First-principles data

## Mg3HgS4 (P-43m)
hybrid DFT (HSE06) results
cell volume per atom: 23 Å^3/atom

## PbGeTe<sub>6</sub> (P4/mmm, tetragonal)
hybrid DFT (HSE06) results
remark: doubtful: it includes the strain energy of another functional's geometry
E<sub>f</sub>: 0.0 eV/atom

## TiPt<sub>7</sub> (I4/mmm, tetragonal)
MACE-MPA-0 (machine-learned potential) results
cell volume per atom: 15 Å^3/atom

## MgSiN<sub>2</sub> (Cm, monoclinic), at the lattice parameters of MgGeN<sub>2</sub>
DFT (r2SCAN) results
calculated E<sub>g</sub>^dir: 2.696 eV
measured: MgSiN2 (Pna21): smallest direct gap = 6.35 eV (film, optical transmittance)

## Hf<sub>2</sub>SnO (Fdd2, orthorhombic), at 8 gigapascals
vdW-DF2 results
electronic DOS in a window of about ±0.2 eV centered on the Fermi energy: 0.279 states/eV per atom

## Hf2Ta6SiGe3 (C2)
PET-OMat-S (machine-learned potential) results
E<sub>f</sub>: -0.4 eV/atom

## Zr<sub>3</sub>Ti<sub>3</sub>Sn<sub>2</sub> (P-6m2, hexagonal)
DFT-PBEsol results
E<sub>f</sub>: -0.3 eV/atom

## Cs4RbLiO2Se (P4/mmm)
HSEsol results
calculated band gap E<sub>g</sub>: 1.9 eV

## Pd<sub>5</sub>NiGe<sub>4</sub> (Pm, monoclinic), -0.75% uniaxial deformation along [100]
DFT-PBEsol results
calculated band gap E<sub>g</sub>: 0.0 eV

## orthorhombic PbO, at 1 gigapascals
v2-sregTM results
remark: doubtful
reciprocal of the direction-averaged inverse hole effective mass: 2.052 m₀

## MoWIr6Ge8 (R3)
SevenNet-l3i5 (machine-learned potential) results
cell volume per atom: 15 Å^3/atom

## Li<sub>3</sub>TaNb<sub>2</sub>Co<sub>3</sub>Al<sub>3</sub> (P1, triclinic)
DFT-PBEsol results
cell volume per atom: 13 Å^3/atom